Computed values

crystal & symmetry & system & observed & theory & remark & result \\
\hline
Ti$_5$RuSb$_2$ & I4/mcm, tetragonal & - & - & r²SCAN & - & net moment 0.00 μB/atom \\
PdO$_2$ & P$\bar{3}$m1, trigonal & - & - & r²SCAN+rVV10 & - & shear modulus 54 GPa; Young's modulus 133 GPa \\
Pb$_5$Ta$_4$O$_{15}$ & P$\bar{3}$c1, trigonal & - & - & r²SCAN & - & net moment 0.00 μB/atom \\
RbCa2Mo2ReO12 & C2/c & - & - & r²SCAN & - & elongation of the equilibrium shape 1.04; flatness of the equilibrium shape 1.1; share of the equilibrium shape on its main form of face 36 %; mean surface energy of the equilibrium shape 0.33 J/m²; formation energy of a 5 nm particle -2.394 eV per atom; sphericity of the equilibrium shape 0.92 \\
InSb & - & - & volume 33.85 Å³/atom (diffraction) & r²SCAN+rVV10 & - & volume 34.6 Å³/atom \\
Ni$_2$PtAl$_3$ (010) & Cmmm, orthorhombic & spin-restricted & - & r²SCAN & - & surface energy 1.88 J/m2 \\
RuZn$_6$ (111) & Fm$\bar{3}$m, cubic & - & - & RPBE & - & adsorption energy of H by RPBE -0.54 eV; adsorption energy of S by RPBE -1.39 eV; adsorption energy of H less that of S by RPBE 0.85 eV \\
Ba$_2$Ti$_4$O$_7$N & I4/mmm, tetragonal & - & - & r²SCAN & - & net moment 0.00 μB/atom \\
CuZn$_2$AlSe$_4$ & I$\bar{4}$2m, tetragonal & - & - & HSE & - & calculated band gap 2.19 eV \\
KNaSi2O5 & P-1 & - & - & r²SCAN+rVV10 & - & energy of formation -2.72 eV/atom \\
LiNb$_6$O$_{12}$ & P2$_1$/c, monoclinic & - & - & r²SCANh & the magnetic order is undecided & largest atomic moment 0.17 μB; magnetisation 0.00 T \\
Mn3Ni3Al2 & R3m & neutral Mn vacancy & - & r²SCAN & - & change of the net moment by a vacancy 2.94 μB \\
Eu$_2$BiO & I4/mcm, tetragonal & - & - & r²SCAN+rVV10 & - & shear modulus 25 GPa; Young's modulus 64 GPa \\
LiTcO2F4 & P-421m & - & - & r²SCAN+rVV10 & - & density 3.80 g/cm³; energy above competing phases -30 meV/atom; cohesive energy 4.46 eV/atom \\
NaNb$_6$Ge$_6$Sb$_6$ & Amm2, orthorhombic & - & - & r²SCAN+rVV10 & - & elongation of the equilibrium shape 1; flatness of the equilibrium shape 2.33; share of the equilibrium shape on its main form of face 49 %; mean surface energy of the equilibrium shape 1.02 J/m²; formation energy of a 5 nm particle -0.188 eV per atom; sphericity of the equilibrium shape 0.81 \\
BiHf$_{15}$Ti$_7$IrO$_{48}$ & Cmm2, orthorhombic & - & - & r²SCANh & - & net moment 0.00 μB/atom \\